Simulation summary

crystal, space group, theory, remark, result, experimental value
orthorhombic I, Cmce, PBE, it relaxed far from the starting structure, electronic part of the relative permittivity (εel) 9.86, -
orthorhombic osmium sesquisilicide (Os2Si3), "Pbcn, #60", BLYP, -, atomic volume 15 Å³/atom, volume 13.74 Å³/atom (diffraction)